Computed values

We ran LDA on AlB5N6 (#156) (at 9 gigapascals) and found that its theoretical band gap is 2.96 eV.
We ran r²SCAN on In2GaAlSb4 (Amm2) (+0.5% biaxial strain in the (001) plane) and found that its lowest zone-centre optic mode frequency (negative when imaginary) is 35.89 cm-1.
When orthorhombic tridymite (SiO2) (C2221) is calculated with LDA, the theoretical E_g (direct) is 5.464 eV. Experiment gives SiO2 (P42/mnm) an optical gap of 8.75 eV (single crystal, 290 K, optical absorption threshold).
When Pt4PdNi5 (#123) is calculated with LDA, the elastic stiffness c13 is 206.8 GPa, the elastic stiffness c33 is 292.1 GPa, the elastic stiffness c44 is 138.6 GPa, the maximum spin magnetic moment on a single atom is 0.651 Bohr magnetons, the MAE (positive for easy axis) is 0.520 meV/atom and the magnetocrystalline anisotropy energy density (positive for an easy axis) is 6.695 MJ/m³.